{"formula": "BiAg5Sc6", "sg": "C2/m", "case": "niobium incorporated on the scandium sublattice (Nb_Sc) (next to 6 Ag, 2 Bi and 6 Sc), site fraction 1/12", "xc": "BEEF-vdW", "remark": "doubtful: it includes the strain energy of another functional's geometry", "substitution energy [eV]": 1.64}
{"formula": "Pt4LuY3Li4Ge4", "sg": "P-43m", "xc": "MGGAC", "hole mass (harmonic mean over directions) [m_e]": 0.204}
{"formula": "(010) GaIn2ScN4 surface", "sg": "C2/m", "case": "4.8 Å thick", "xc": "r²SCAN", "mean distance to the nearest neighbour [Å]": 2.138, "distance between the film's outermost nuclei [Å]": 3.299, "shortest distance between two atoms [Å]": 2.045}
{"formula": "Zn8SSeTe6", "sg": "Pmm2", "case": "neutral native tellurium interstitial (Te_i), 32-atom cell, chemical potentials of the pure elements", "xc": "r²SCAN", "formation energy [eV]": 2.11}
{"formula": "(100) Zn3BeTe4 surface", "sg": "I-42m", "case": "6.0 Å thick", "xc": "r²SCAN+D3(BJ)", "electron affinity [eV]": 4.52}
{"formula": "Mo6Ti2CN3", "sg": "C2", "xc": "r²SCAN+D3(BJ)-ATM", "density of states within about 0.4 eV of the Fermi level [states/eV per atom]": 0.441}
{"formula": "CuSbS2 (copper antimony disulfide)", "sg": "C2/c", "xc": "MS-B86bl", "density of states within about 0.2 eV of the Fermi level [states/eV per atom]": 0.197}
{"formula": "(001) rock-salt dysprosium monoselenide surface", "case": "11.5 Å thick", "xc": "GGA-PBEsol", "mean distance to the nearest neighbour [Å]": 2.818, "distance between the film's outermost nuclei [Å]": 8.883, "shortest distance between two atoms [Å]": 2.762}
{"formula": "Na2KCsTe2", "sg": "P21/m", "xc": "MACE-MPA-0 (machine-learned potential)", "bulk modulus [GPa]": 16}
{"formula": "PtCo2", "sg": "I4/mmm", "case": "neutral interstitial carbon (C_i), 27-atom simulation cell, Pt-rich chemical potentials", "xc": "GGA-PBEsol", "formation energy [eV]": 0.73}
{"formula": "Sn2LaBa3O9", "sg": "P-3m1", "case": "neutral barium-site vacancy (V_Ba) (site 1 of 2), supercell size: 30 atoms", "xc": "r²SCAN", "density of states within about 0.4 eV of the Fermi level [states/eV per atom]": 0.798}
{"formula": "PdSbF6", "sg": "Fm-3m", "case": "(001) surface, 4.2 Å film", "xc": "HISS", "density of states within about 0.2 eV of the Fermi level [states/eV per atom]": 0.379}
{"formula": "Ta4Ba5O15", "sg": "P-3m1", "case": "sodium incorporated on the tantalum sublattice (Na_Ta) (3-fold site), site fraction 1/4", "xc": "r²SCAN", "computed widest gap near the Fermi level [eV]": 1.453, "computed gap between filled and empty levels [eV]": 0.000, "observed": "undoped Ta4Ba5O15 (P-3m1): band gap = 4.5 eV (powder, diffuse reflectance)"}
{"formula": "AlV4MgC2", "sg": "P-6m2", "xc": "PET-OMat-S (machine-learned potential)", "remark": "without LO-TO splitting", "highest zone-center phonon [cm⁻¹]": 680}
{"formula": "Al3GaIn2As6", "sg": "P1", "case": "silicon incorporated on the gallium sublattice (Si_Ga), site fraction 1/4", "xc": "GGA-PBEsol", "remark": "doubtful", "substitution energy [eV]": 1.21}
{"formula": "stannite CdCu2GeTe4", "case": "arsenic incorporated on the tellurium sublattice (As_Te), site fraction 1/16", "xc": "OFR2", "remark": "doubtful: it includes the strain energy of another functional's geometry", "substitution energy [eV]": 0.54}